Crystal, Symmetry, Case, Functional, Volume per atom [Å³/atom], observed
Sc3AlN4, R-3m, (10-10) in-plane biaxial strain of +1.5%, PBE, 11.0, -
ZrCS, C2/m, (001) in-plane biaxial strain of -2%, PBE, 14.8, -
Cu3Au-type Pt3Sn, -, -, SevenNet-0 (machine-learned potential), 16.8, volume 16.00 Å³/atom (diffraction)
InPS4, I-4, -, r2SCAN, 25.0, volume 23.87 Å³/atom (diffraction)
AuCr2CoO4, C2/m, -, PBE, 11.6, -
CNb2, P-3m1, -, PET-MAD-S 1.6 (machine-learned potential), 14.2, -
GeSb2Te4, R3m, +3% uniaxial strain along [1-100], rev-vdW-DF2, 31.5, -
Sr2CuCl4I2, I4/mmm, at 1.5 GPa, CHGNet 0.3.0 (machine-learned potential), 29.8, -
SnGe3Te4, C2/m, -, r2SCAN, 28.0, -
alpha-Ga2O3, -, -, GFN1-xTB (tight binding), 10.4, "Ga2O3 (C2/m): volume 10.44 Å³/atom (273 K, diffraction)"
SrCuHfO4, I4mm, -, PET-OMat-S (machine-learned potential), 12.6, -
Cd4ZnTe5, Cm, (001) in-plane biaxial strain of -1%, MACE-MPA-0 (machine-learned potential), 34.9, -